formula; functional; highest lattice vibrational frequency [1/cm]; average phonon frequency ⟨ω⟩ [1/cm]; Debye temperature from the mean phonon frequency [K]; largest gap in the phonon spectrum [1/cm]; energy of zero-point lattice vibrations [meV atom⁻¹]; c_V(298 K) [J/g·K]; lab value
h-RuZrP; r²SCAN; 373; 214; 411; 30; 39.8; 0.303; Debye temperature = 345 K (calorimetric, low-temperature specific heat)